We ran DFT (PBEsol) on tetragonal Pb₂HfSnO₆ (space group No. 123) and found that its volume is 13.7 Å^3/atom.
When rock-salt YBi is calculated with DFT (PBE), the volume is 32.2 Å^3/atom.
We ran PET-OMat-S (machine-learned potential) on monoclinic RhCu₂Al₆ (space group No. 12) (at 10 GPa) and found that its volume is 15.2 Å^3/atom.
When LaB6 (space group Pm-3m) is calculated with DFT-LDA, the volume is 9.8 Å^3/atom. Measurements on it find a volume of 10.26 Å³/atom (diffraction).
We ran DFT (PBEsol) on tetragonal ZrSiS (space group No. 129) (+1.2% biaxial strain in the (001) plane) and found that its volume is 16.8 Å^3/atom. Experiment gives unstrained ZrSiS (P4/nmm) a volume of 16.95 Å³/atom (diffraction).
When NaScO2 (space group I41/amd) (at 3 GPa) is calculated with SevenNet-l3i5 (machine-learned potential), the volume is 11.4 Å^3/atom. When NaScO2 (R-3m) at ambient pressure is measured, the volume is 11.77 Å³/atom (diffraction).
When rhombohedral PdAu (space group No. 166) (+2.25% biaxial strain in the (10-10) plane) is calculated with DFT (PBEsol), the volume is 16.2 Å^3/atom.
When NiGe (space group P213) is calculated with MACE-MPA-0 (machine-learned potential), the volume is 13.0 Å^3/atom. Experiment gives NiGe (Pnma) a volume of 13.40 Å³/atom (diffraction).